Simulation summary

YNiC2 (space group Amm2)
functional: DFT-PBEsol
shear sound speed (polycrystalline): 4.170 km/s
θD from the mean sound velocity: 604.7 K
lab value: YNiC2 (Cm): Debye temperature = 582 K (calorimetric, relaxation calorimetry)

Y2PdAg (space group Amm2)
functional: DFT-PBEsol
shear sound speed (polycrystalline): 1.888 km/s
θD from the mean sound velocity: 223.7 K

Ca4IrRh3Ag2 (space group #8)
functional: MACE-MPA-0 (machine-learned potential)
shear sound speed (polycrystalline): 1.888 km/s
θD from the mean sound velocity: 225.5 K

ordered Cd0.5Mg0.5S0.25Te0.75 (space group #38)
functional: DFT-PBEsol
shear sound speed (polycrystalline): 1.713 km/s
θD from the mean sound velocity: 182.7 K

MnPd5P (space group #123)
functional: DFT-PBEsol
shear sound speed (polycrystalline): 2.661 km/s
θD from the mean sound velocity: 364.4 K

ordered In0.5Ga0.5BSb2 (space group #38)
functional: HISS
shear sound speed (polycrystalline): 2.874 km/s
θD from the mean sound velocity: 328.7 K

BeO (space group P63/m)
functional: DFT-r2SCAN
shear sound speed (polycrystalline): 6.409 km/s
θD from the mean sound velocity: 1054 K
lab value: BeO (P63mc): transverse speed of sound = 7.41 km/s (298 K), Debye temperature = 1173 K (approximate)

Sc2Se2Te (space group #71)
functional: DFT-PBEsol
shear sound speed (polycrystalline): 2.488 km/s
θD from the mean sound velocity: 277.4 K

W3PN2 (space group #155)
functional: DFT-PBEsol
shear sound speed (polycrystalline): 1.919 km/s
θD from the mean sound velocity: 284.8 K

ordered SrZn0.5Cd0.5OTe (space group #8)
functional: MACE-MPA-0+D3(BJ) (machine-learned potential)
shear sound speed (polycrystalline): 2.020 km/s
θD from the mean sound velocity: 231.4 K

VMo2P3 (space group #155)
functional: PET-OMAD-S (machine-learned potential)
shear sound speed (polycrystalline): 4.239 km/s
θD from the mean sound velocity: 585.7 K

Mo2IrNi (space group #25)
functional: DFT-HSE06
shear sound speed (polycrystalline): 3.215 km/s
θD from the mean sound velocity: 446.6 K